First-principles data

PBEsol predicts that 15R-ZnS (R3m, No. 160) (uniaxial [11-20] strain of +1.2%) has a V/N of 19.3 Å3/atom. Experimentally, unstrained ZnS (15-layer polytype, R3m) has a volume of 19.85 Å³/atom (diffraction).